Simulation summary

Compound	Symmetry	System	measured	Method	Remark	Result
CdAs2O6	P-31m	-	-	HSE06@PBE	-	calculated smallest direct gap 3.934 eV
ordered Zr0.5Hf0.5Si	Pmmn	-	-	PBE	-	cell volume per atom 18.1 Å^3/atom
Ru3Ta	Pm-3m	uniaxially strained by +0.5% along [110]	-	LDA	-	density of electronic states g(E) within roughly 0.2 eV on either side of the Fermi level 1.063 states/eV per atom; Fermi velocity averaged over the Fermi surface 5.046 10⁵ m/s
ordered Mg0.4Zn0.6O	Imm2	uniaxially strained by -3% along [100]	-	PBEsol	-	lattice constant a 3.146 Å; b-axis length 16.10 Å; unit-cell edge length c 4.634 Å; mass per unit volume 4.595 g/cm3; mean nearest-neighbour (NN) spacing 1.963 Å; shortest O nearest-neighbour distance 1.955 Å
Mo2W2S3Se5	P3m1	-1.6% (0001) biaxial strain	-	GFN1-xTB (tight binding)	-	cell volume per atom 17.9 Å^3/atom
RuCo2O4	Imma	-	-	HSE03	-	calculated bandgap 0.00 eV
Al2Zn3Pt3	R3m	-	-	PBEsol	-	ΔEf -0.44 eV per atom
hexagonal LiO	P63/mmc	-	optical gap 3.0 eV (powder, 295 K, UV/Vis diffuse reflectance)	HSE06@PBE	-	calculated smallest direct gap 4.434 eV
PbNi2O3	Cmmm	-	-	r2SCAN	-	total magnetic moment per atom 0.22 μ_B/atom
BiTlSe2	R-3m	-	-	PBE	-	ΔEf -0.45 eV per atom
HgSnSe2	-	two-dimensional (2D) nanosheet	-	r2SCAN	-	me* 0.37 m0
ZnMgSi2O6	R3	-	-	HSE06	-	calculated bandgap 6.66 eV
CdCoO2	R-3m	cell parameters taken from CoNiO2	-	LAK	-	density of electronic states g(E) within roughly 0.2 eV on either side of the Fermi level 0.824 states/eV per atom; Fermi velocity averaged over the Fermi surface 0.953 10⁵ m/s; DOS spin polarization near EF -99.95 %; highest spin moment of any atom 2.642 μ_B
Zr2TiHfO8	I-42m	uniaxially strained by -0.75% along [001]	-	r2SCAN	-	hole eff. mass (directional harmonic avg.) 1.669 m0; total energy per atom referenced to zero strain 0.649 meV per atom; σ (uniaxial, tension positive) -2.237 GPa
Zr2HfSiO8	Pmm2	-	-	PBEsol	-	hole eff. mass (directional harmonic avg.) 1.341 m0
AsIn3O6	R3	-	-	SevenNet-0 (machine-learned potential)	-	lowest zone-center optical phonon frequency (negative if imaginary) 76.28 cm-1
ZrHfCN	P21/m	-	-	PBE	doubtful: it includes the strain energy of another functional's geometry	ΔEf -1.52 eV per atom
SnCuPd2	P-6m2	-	-	r2SCAN	-	calculated bandgap 0.00 eV
Al3Ga2InAs6	P31m	-	-	r2SCAN	-	VRH shear modulus G 41.68 GPa; Young's modulus (Voigt–Reuss–Hill average) 104.7 GPa; elastic constant C11 132.9 GPa; elastic constant C12 48.09 GPa; elastic constant C13 32.05 GPa
BiSb3SeTe5	Cm	+2.4% (100) biaxial strain	-	PBE+D3(BJ)	-	total energy per atom referenced to zero strain 7.439 meV per atom; mean biaxial stress (tension positive) 1.567 GPa
Al2LuLaO6	P-3m1	+1.5% (11-20) biaxial strain	-	MACE-MPA-0 (machine-learned potential)	-	total energy per atom referenced to zero strain 3.257 meV per atom; mean biaxial stress (tension positive) 2.818 GPa
Sn2PbCaO6	P4/mmm	-	-	MS2	-	cell volume per atom 13.2 Å^3/atom
MoReTaP3	Amm2	-	-	optB88-vdW	-	calculated bandgap 0.00 eV
γ-TiAl	P4/mmm	at 9 GPa	-	PBE	-	density of electronic states g(E) within roughly 0.2 eV on either side of the Fermi level 0.864 states/eV per atom; Fermi velocity averaged over the Fermi surface 3.798 10⁵ m/s